DFT results

Experimentally, TiO2 (P42/mnm) has an electronic permittivity of 6.34 (average over crystal directions). Experimentally, TiO2 (phase not stated) has a refractive index of 2.9 (at 488 nm, 298 K). GGA-PBE predicts that titanium dioxide(B) has a lowest optical phonon frequency at Γ (imaginary shown as negative) of 117.9 1/cm, a mean clamped-ion dielectric constant of 6.101 and a long-wavelength index of refraction (isotropic average) of 2.470. MACE-MPA-0 (machine-learned potential) predicts that ordered In0.5Ga1.5O3 [Cm] (at 4.5 GPa) has an atomic volume of 11.0 Å³ per atom. r²SCAN predicts that BeCd4Zn3Te8 [Pm] has a hole conductivity effective mass (directional harmonic mean) of 0.309 m₀. PET-MAD-S 1.6 (machine-learned potential) gives LiCuH2 [P4/mmm] an isotropic shear modulus μ (Hill approximation) of 48.03 GPa, a polycrystalline Young's modulus (Hill) of 120.2 GPa, an elastic stiffness c11 of 151.6 GPa, an elastic stiffness c12 of 40.60 GPa, an elastic stiffness c13 of 55.16 GPa and an elastic stiffness c33 of 122.4 GPa. r2SCAN+rVV10 gives PbSiPAs [R3m] (at 8 GPa) (remark: doubtful) a DOS within ~0.2 eV of EF of 0.265 states/eV per atom. GGA-PBE predicts that Li4Au3Cu3Ge2 [Cm] (+2.4% biaxial strain in the (010) plane) has a lattice constant a of 8.832 Å, a b-axis lattice constant of 5.360 Å, a unit-cell parameter c of 9.370 Å, a calculated density of 7.639 g/cm^3, a mean distance to the closest neighbouring atom of 2.671 Å and a shortest Ge–X distance (X in the first shell) of 2.503 Å. PET-MAD-S 1.6 (machine-learned potential) gives Ta2VC3 [Immm] (+2.4% biaxial strain in the (100) plane) a total energy per atom referenced to zero strain of 18.26 meV per atom and a mean biaxial stress (tension positive) of 11.30 GPa. r²SCAN predicts that Heusler Ni2MnGe [Fm-3m] (at 3 GPa) has a magnetization M of 1.07 μ_B/atom.